First-principles data

| crystal | space group | system | method | remark | calculated band gap [eV] | lab value |
|---|---|---|---|---|---|---|
| Ge2SeTe | Pmn21 | - | HSE12 | - | 0.94 | - |
| As2SnTeSe4 | P1 | on the lattice of Sb2SnTeSe4 | evGW0@r2SCAN | - | 1.96 | - |
| Ta4N3 | I4/mmm, tetragonal | - | BLYP | - | 0.00 | - |
| FeCoPd4Ni10 | C2/m, monoclinic | - | HSE03 | - | 0.00 | - |
| RuCuAl4 | P4/mmm, tetragonal | +2.25% biaxial strain in the (001) plane | LDA | - | 0.00 | - |
| TiSTe | P3m1, trigonal | +1.2% biaxial strain in the (0001) plane | HSE06+D3(BJ) | - | 0.00 | - |
| FeIr2Zn | P4/mmm, tetragonal | - | vdW-DF-cx | not the ground state | 0.00 | - |
| Al4NP2As | Pm | - | HSE06 | - | 0.42 | - |
| ZnGa2Po4 | C2 | - | HSE06 | - | 0.75 | - |
| KAlO2 | Pbca | - | PBEsol | - | 4.13 | - |
| Sc5SiSeS3 | Cm | - | HSE06 | - | 0.00 | - |
| CuZrF6 (copper(II) hexafluorozirconate) | I4/m, tetragonal | - | rev-vdW-DF2 | - | 0.00 | - |
| U3O8 (triuranium octoxide) | P-31m, trigonal | - | rVV10+U | doubtful | 0.00 | U3O8 (Amm2): band gap = 1.89 eV (film, UV-vis spectroscopy) |
| Ba2In7Sn | P-4m2, tetragonal | - | optPBE-vdW | - | 0.00 | - |
| PbLa2O4 | Cmcm, orthorhombic | - | DD-r2SCANH | - | 4.37 | - |
| MnCu2SO6 | R3, rhombohedral | - | mBEEF | doubtful: so small a gap may close between the k-points | 0.04 | - |